Calculated properties

- C13H16Ru (P212121), at 2 GPa: HSE06+D3 (remark: doubtful) harmonic mean of the directional hole effective masses 7.714 m_0
- SrZrSbPO8 (Cm): DFT (PBEsol) (remark: doubtful) harmonic mean of the directional hole effective masses 4.013 m_0
- C34H54S2 (P-1): r²SCAN+D3(BJ) (remark: doubtful: the cell isn't fully relaxed) harmonic mean of the directional hole effective masses 3.493 m_0
- HfPtS4 (P1), at 6 GPa: r²SCAN+D3(BJ) harmonic mean of the directional hole effective masses 0.615 m_0
- C2H6Hg2O6S2 (C2/c), at 6 GPa: r²SCAN+D4 harmonic mean of the directional hole effective masses 1.749 m_0
- InGa6P7 (I-4m2), +1% biaxial strain in the (110) plane: DFT (r2SCAN) harmonic mean of the directional hole effective masses 0.242 m_0, ΔE vs. the undeformed cell 1.712 meV/atom, avg. in-plane stress (+ = tension) 1.376 GPa
- FeSi2 (Cmce), -1.5% biaxial strain in the (100) plane: hybrid DFT (HSE06) (remark: doubtful: two programs disagree under PBEsol) harmonic mean of the directional hole effective masses 0.260 m_0 [expt.: unstrained FeSi2 (Cmce): hole mass = 0.9 m_e (multi-band fit to Udono's measured conductivity)]
- C22H32S4 (P-1): PBEsol+D3(BJ) harmonic mean of the directional hole effective masses 1.966 m_0
- Al3In2N5 (Immm), on the lattice of Sc3In2N5: DFT-LDA harmonic mean of the directional hole effective masses 0.622 m_0
- alpha-quartz SiO2 (P3221), +1.5% shear strain between [0001] and [11-20]: MVS (remark: doubtful) harmonic mean of the directional hole effective masses 3.276 m_0
- KIrTe2 (P-3m1): DFT (PBEsol) (remark: doubtful) harmonic mean of the directional hole effective masses 1.337 m_0
- Mg2Hg2ZnTe5 (I-4m2): DFT (PBEsol) harmonic mean of the directional hole effective masses 0.164 m_0